Calculated properties

Within r2SCAN meta-GGA, trigonal CGe6Si in P3m1, No. 156 (+0.75% equibiaxial strain in (0001)) is found to have a V/N of 20 A^3/atom.
zinc oxide (uniaxially strained by -1% along [11-20]) was studied in PET-OMat-S (machine-learned potential), where its V/N equals 12 A^3/atom. When unstrained ZnO (P63mc) is measured, the volume is 11.90 Å³/atom (293 K, diffraction).
Within r2SCAN+rVV10, monoclinic F6NO2P in C2/m, No. 12 is found to have a V/N of 11 A^3/atom.
Within vdW-DF-cx, LuNiAs in P63/mmc is found to have a V/N of 17 A^3/atom.
trigonal scandium gallium aluminum nitride ScGaAlN3 in P3m1, No. 156 (uniaxially strained by +1% along [1-100]) was studied in OFR2, where its V/N equals 10 A^3/atom.
defect chalcopyrite cadmium indium telluride (under 1 GPa) was studied in DFT (PBEsol), where its V/N equals 33 A^3/atom. As measured, CdIn2Te4 (I-4) at ambient pressure has a volume of 34.10 Å³/atom (diffraction).
Within DFT-LDA, Mo5Cu in P4/mmm is found to have a V/N of 15 A^3/atom.
orthorhombic GeSi5 in Imm2, No. 44 was studied in GFN1-xTB (tight binding), where its V/N equals 22 A^3/atom.
monoclinic HNa2PS4 in Cm, No. 8 was studied in r2SCAN meta-GGA, where its V/N equals 23 A^3/atom.
trigonal magnesium cadmium zinc selenide MgCd3Zn2Se6 in P3m1, No. 156 was studied in PET-OMat-S (machine-learned potential), where its V/N equals 27 A^3/atom.
tetragonal Ir-Pd-In compound IrPd3In4 in P4/mmm, No. 123 was studied in MACE-MPA-0 (machine-learned potential) (remark: doubtful: it relaxed to a cell whose proportions differ from the given one's by over 8%), where its V/N equals 18 A^3/atom.
orthorhombic magnesium cadmium sulfide MgCd2S3 in Immm, No. 71 was studied in AM05, where its V/N equals 19 A^3/atom.